KTlSiS3 (C2/m) by r2SCAN + SOC => r2SCAN gap with SOC 2.47 eV
Ruddlesden–Popper Ti2Sr3O7 (I4/mmm, tetragonal) by r2SCAN + SOC => r2SCAN gap with SOC 2.34 eV [measured: band gap = 3.44 eV (powder, 295 K, diffuse reflectance)]